Computed values

V2NbHfN4 (space group P3m1, trigonal) by DFT-LDA => theoretical band gap 0.00 eV
ordered Sn0.25Ge0.375Si0.375 (space group Cm, monoclinic) by GGA-PBEsol (remark: doubtful: the gap is so narrow that the bands may be crossed or inverted) => theoretical band gap 0.09 eV
AgBa2N (space group R3m, rhombohedral) by DFT-LDA => theoretical band gap 0.39 eV
ordered In0.25Ga0.5Al0.25Sb (space group I-4, tetragonal), [110] axis strained uniaxially by +2% by mTASK => theoretical band gap 1.01 eV
CuMo (space group P21/m, monoclinic) by SCAN => theoretical band gap 0.00 eV
HgCu2GeS2Te2 (space group C2, monoclinic) by vdW-DF2 => theoretical band gap 0.00 eV
aluminium nitride (AlN) (space group F-43m, cubic) by PBEsol+D3(BJ) => theoretical band gap 3.18 eV [lab value: band gap = 5.34 eV (zinc blende, indirect)]
AlGa3In2As6 (space group P-4m2, tetragonal) by WC (remark: doubtful: the gap is so narrow that the bands may be crossed or inverted) => theoretical band gap 0.14 eV
PtAg2F6 (space group R-3, rhombohedral), shear strain of +1.5% between the [1-100] and [0001] directions by SG4 => theoretical band gap 2.19 eV
ordered In0.8Ga0.2P (space group R3m, rhombohedral), at the lattice parameters of In4GaAs5 by GGA-PBEsol => theoretical band gap 0.00 eV [lab value: unstrained In0.8Ga0.2P (alloy, F-43m): band gap = 1.54 eV (single crystal, 300 K, direct, absorption)]
AgCNSe (space group Pnnm, orthorhombic), at the lattice parameters of AgCNS by GW (G0W0 from HSE06) => theoretical band gap 3.71 eV
Cd4Mg2S3Se3 (space group P2/m, monoclinic) by HSEsol => theoretical band gap 0.72 eV
CrNb6 (space group C2/m, monoclinic), [100] axis strained uniaxially by +0.5% by HSE12s => theoretical band gap 0.00 eV
Al3CoY3Si2 (space group P-62m, hexagonal) by WC => theoretical band gap 0.00 eV
SnW2S3Se3 (space group Cm, monoclinic), under biaxial strain of +0.8% in the (001) plane by r²SCAN50 => theoretical band gap 2.52 eV
zinc-blende beryllium telluride, under biaxial strain of +1.5% in the (111) plane by HSE06 hybrid DFT => theoretical band gap 2.66 eV [lab value: unstrained BeTe (F-43m): band gap = 2.8 eV]
ZnC2N2S2 (space group C2/m, monoclinic) by Hartree-Fock => theoretical band gap 11.32 eV
Hf2Pt2ZnHg (space group C2/m), +0.8% biaxial strain in the (001) plane by GGA-PBEsol => theoretical band gap 0.00 eV
Al5NiRu4 (space group P4/mmm, tetragonal) by HSE06 hybrid DFT => theoretical band gap 0.00 eV
ordered Sr0.25Ba0.75S (space group R-3m, rhombohedral) by DD-RSH-CAM => theoretical band gap 3.88 eV
AgSnF6 (space group P-1), +3% biaxial strain in the (001) plane by DFT-LDA => theoretical band gap 0.00 eV
TiZnAg2S4 (space group I-4, tetragonal) by ωB97X => theoretical band gap 6.80 eV
AlPtTa (space group F-43m, cubic) by r2SCAN meta-GGA => theoretical band gap 0.82 eV
β-tellurium(VI) oxide, [0001] axis strained uniaxially by +1% by HSE06 hybrid DFT => theoretical band gap 2.79 eV [lab value: unstrained TeO3 (VF3-type rhombohedral (phase I, beta-TeO3), R-3c): band gap = 3.25 eV (powder)]